First-principles data

1. tetragonal LaPd2Ge2 (I4/mmm, No. 139): PBEsol crystal density 8.710 g cm⁻³, mean nearest-neighbour (NN) spacing 2.666 angstrom, lattice parameter along the a axis 4.335 angstrom, c-axis lattice parameter 10.08 angstrom, average distance from the La site to its 16 nearest neighbors 3.317 angstrom; vs lab value: a = 4.338, c = 10.063 Å (CeAl2Ga2 type)
2. cubic Laves phase LuAl2 (Fd-3m, No. 227): PBE crystal density 6.512 g cm⁻³, mean nearest-neighbour (NN) spacing 2.901 angstrom, lattice parameter along the a axis 7.759 angstrom, average distance from the Lu site to its 16 nearest neighbors 3.252 angstrom; vs lab value: density = 6.552 g/cm³ (X-ray density), a = 7.744 Å (powder XRD)
3. monoclinic MoVSe4 (Pc, No. 7): PBEsol crystal density 6.501 g cm⁻³, mean nearest-neighbour (NN) spacing 2.494 angstrom, lattice parameter along the a axis 6.110 angstrom, unit-cell parameter b 6.132 angstrom, c-axis lattice parameter 6.403 angstrom, conventional unit-cell parameter β 99.82 deg
4. tetragonal ordered ZnGe0.25Si0.75Sb2 (P-4, No. 81): LDA crystal density 5.399 g cm⁻³, mean nearest-neighbour (NN) spacing 2.586 angstrom, lattice parameter along the a axis 6.003 angstrom, c-axis lattice parameter 11.88 angstrom, average distance from the Sb site to its first coordination shell 2.592 angstrom
5. trigonal CdBi4Te7 (P-3m1, No. 164): rev-vdW-DF2 crystal density 7.587 g cm⁻³, mean nearest-neighbour (NN) spacing 3.089 angstrom, lattice parameter along the a axis 4.420 angstrom, c-axis lattice parameter 23.82 angstrom, average distance from the Cd site to its 6 nearest neighbors 3.044 angstrom
6. tetragonal ordered Sn0.125Si0.875 (I-42m, No. 121): PBEsol crystal density 3.038 g cm⁻³, mean nearest-neighbour (NN) spacing 2.379 angstrom, lattice parameter along the a axis 5.569 angstrom, c-axis lattice parameter 11.11 angstrom, average distance from the Sn site to its 4 nearest neighbors 2.558 angstrom
7. CsCl-type RuSi (Pm-3m), +1% biaxial strain in the (001) plane: PBEsol crystal density 8.537 g cm⁻³, mean nearest-neighbour (NN) spacing 2.537 angstrom, shortest Si–neighbor distance in the first coordination shell 2.537 angstrom, longest Si bond length in the first coordination shell 2.537 angstrom, ε_zz (z normal to the (001) plane) -0.550 %; vs lab value: unstrained RuSi (β, B2, Pm-3m): density = 8.5 g/cm³
8. orthorhombic C3Si5 (Pmm2, No. 25): PBEsol crystal density 2.879 g cm⁻³, mean nearest-neighbour (NN) spacing 1.935 angstrom, lattice parameter along the a axis 3.191 angstrom, unit-cell parameter b 3.245 angstrom, c-axis lattice parameter 9.830 angstrom, average distance from the C site to its 4 nearest neighbors 1.885 angstrom
9. hexagonal Sn (P6_3/mmc, No. 194): PBEsol crystal density 5.694 g cm⁻³, mean nearest-neighbour (NN) spacing 2.818 angstrom, lattice parameter along the a axis 4.606 angstrom, c-axis lattice parameter 15.07 angstrom, smallest separation between any tin atom and another atom 2.816 angstrom; vs lab value: Sn (I41/amd): density = 7.2984 g/cm³ (293 K)
10. monoclinic InAl3AsBi3 (Cm, No. 8): r2SCAN crystal density 6.020 g cm⁻³, mean nearest-neighbour (NN) spacing 2.642 angstrom, lattice parameter along the a axis 14.69 angstrom, unit-cell parameter b 4.439 angstrom, c-axis lattice parameter 7.710 angstrom, conventional unit-cell parameter β 100.0 deg
11. trigonal ordered Zr0.5Hf0.5O2 (P-3m1, No. 164): PBE+D3(BJ) crystal density 6.567 g cm⁻³, mean nearest-neighbour (NN) spacing 2.111 angstrom, lattice parameter along the a axis 3.248 angstrom, c-axis lattice parameter 9.235 angstrom, average distance from the Hf site to its 6 nearest neighbors 2.112 angstrom
12. tetragonal ZnGa2S4 (P-42m, No. 111): PBE+D3(BJ) crystal density 3.882 g cm⁻³, mean nearest-neighbour (NN) spacing 2.303 angstrom, lattice parameter along the a axis 5.170 angstrom, c-axis lattice parameter 5.331 angstrom, smallest separation between any gallium atom and another atom 2.298 angstrom; vs lab value: ZnGa2S4 (phase not stated): density = 3.8 g/cm³ (structure assignment uncertain)
13. monoclinic Au2PdNiSi4 (Pm, No. 6): PBEsol crystal density 9.335 g cm⁻³, mean nearest-neighbour (NN) spacing 2.394 angstrom, lattice parameter along the a axis 5.593 angstrom, unit-cell parameter b 3.526 angstrom, c-axis lattice parameter 6.055 angstrom, conventional unit-cell parameter β 90.10 deg
14. A15 Zr3Au (Pm-3n, No. 223): PBE crystal density 9.283 g cm⁻³, mean nearest-neighbour (NN) spacing 2.842 angstrom, lattice parameter along the a axis 5.522 angstrom, average distance from the Zr site to its 14 nearest neighbors 3.209 angstrom; vs lab value: a = 5.482 Å (A15)
15. cubic Tl2WCl6 (Fm-3m, No. 225): PBE crystal density 5.236 g cm⁻³, mean nearest-neighbour (NN) spacing 2.640 angstrom, lattice parameter along the a axis 10.07 angstrom, average distance from the Tl site to its 12 nearest neighbors 3.564 angstrom; vs lab value: a = 9.87 Å (K2PtCl6 type)
16. trigonal In2BAs3 (P3m1, No. 156): PBE (remark: doubtful) crystal density 5.299 g cm⁻³